First-principles data

With r2SCAN+rVV10, we obtain for FeSb2O4 (P42/mbc) a volume per atom of 15 Å^3/atom. Experimentally, it has a volume of 15.58 Å³/atom (diffraction). Calculations on nickel with r2SCAN+rVV10 yield a volume per atom of 10 Å^3/atom. Experiment gives it a volume of 10.94 Å³/atom (293 K, diffraction). Calculations on platinum with vdW-DF2 yield a volume per atom of 17 Å^3/atom. When it is measured, the volume is 15.08 Å³/atom (diffraction). With HSE06+D3, we obtain for skutterudite CeFe4P12 a C<sub>33</sub> of 409 GPa, a C<sub>44</sub> of 150 GPa and a C<sub>66</sub> of 150 GPa. With revPBE+D3, we obtain for rubidium tetrachloroaurate (C2/c) an E<sub>form</sub> of -1.0 eV per atom. Experiment gives it a formation enthalpy of -614 kJ/mol (isoperibol solution calorimetry). Calculations on Cs2TlAgBr6 (Fm-3m) with BEEF-vdW yield a volume per atom of 38 Å^3/atom. Calculations on beta-Ge3N4 (P63/m) with RPBE yield a unit-cell parameter a of 8.184 angstrom and a c-axis length of 3.135 angstrom. In the lab, it shows a = 8.032, c = 3.078 Å (β). With PET-OMat, harmonic, on a structure that the potential relaxed and DFT didn't, we obtain for gallium(III) arsenide (remark: without LO-TO splitting) a highest Γ-point phonon frequency of 252 cm⁻¹. As measured, it has a highest zone-centre phonon of 268.2 cm⁻¹ (far-infrared ellipsometry). Calculations on Ti2GeC MAX phase (P63/mmc) with MS2 yield a C<sub>33</sub> of 318 GPa, a C<sub>44</sub> of 131 GPa and a C<sub>66</sub> of 116 GPa. With r2SCAN+rVV10, we obtain for Ca3ZrSi2O9 (P21/c) an E<sub>form</sub> of -3.4 eV per atom. Calculations on layered perovskite distrontium ruthenate (I4/mmm) with PBE+D3 yield an E<sub>form</sub> of -2.2 eV per atom. Calculations on dibismuth trimolybdenum dodecaoxide (P2<sub>1</sub>/c) with RPBE (remark: it relaxed far from the starting structure) yield a computed smallest direct band-gap energy E<sub>g</sub>,dir of 3.13 eV. Experimentally, Bi2Mo3O12 (P21/c) has a band gap of 2.88 eV. Calculations on As1 Br1 Hg3 S4 (P6<sub>3</sub>mc) with PBE0 yield a unit-cell parameter a of 7.490 angstrom and a c-axis length of 10.066 angstrom. Measurements on it find a = 7.43, c = 9.364 Å (hexagonal). With MS2, we obtain for Ge1 Mg2 Se4 (Pnma) a computed band-gap energy of 2.0 eV. Measurements on Ge1 Mg2 Se4 (Pnma) find a band gap of 2.02 eV (orthorhombic, single crystal). With SCAN, we obtain for delafossite PdCrO<sub>2</sub> an E<sub>form</sub> of -1.8 eV per atom. Calculations on Au2 Zr1 (I4/mmm) (at the r²SCAN equilibrium geometry) with RPA (remark: from hcp Zr) yield an E<sub>form</sub> of -0.6 eV per atom. Calculations on tetragonal sodium thiophosphate (P-42<sub>1</sub>c) with r2SCAN+rVV10 (remark: the highest of several in any direction) yield a wavenumber of the LO mode at the zone centre of 563 cm⁻¹. Calculations on Cu1 Nb3 O8 (P2<sub>1</sub>/c) with r2SCAN0 yield a computed smallest direct band-gap energy E<sub>g</sub>,dir of 2.97 eV. Measurements on it find a smallest direct gap of 1.45 eV (powder, optical absorption edge). Calculations on PbAlO(BO3) (Pnma) with revPBE, Reuss's bound, as under hydrostatic pressure yield a K<sub>0</sub> of 57 GPa. Calculations on cubic perovskite BTO with HSE06 yield a K<sub>0</sub> of 186 GPa. Experiment gives BaTiO3 (Pm-3m) a bulk modulus of 200 GPa (cubic perovskite). Calculations on calcium tungsten oxide (I4<sub>1</sub>/a) with vdW-DF3-opt2 yield a unit-cell parameter a of 5.237 angstrom and a c-axis length of 11.314 angstrom. Measurements on it find a = 5.245, c = 11.381 Å (298 K, diffraction). With HSE06+D3, we obtain for C15 TaCo<sub>2</sub> a volume per atom of 13 Å^3/atom. In experiments on TaCo2 (Fd-3m), the volume is 12.59 Å³/atom (diffraction). Calculations on anglesite (lead(II) sulfate) (Pnma) with PBE0 yield an E<sub>form</sub> of -1.5 eV per atom. Measurements on PbSO4 (Pnma) find a formation enthalpy of -919.94 kJ/mol (anglesite, 298 K). Calculations on zinc blende boron phosphide with HSEsol (remark: of the electrons alone, at long wavelengths) yield a refractive index (RI) of 2.90 and a birefringence magnitude of 0.000. In the lab, BP (F-43m) shows a refractive index of 3.251 (at 500 nm, 298 K).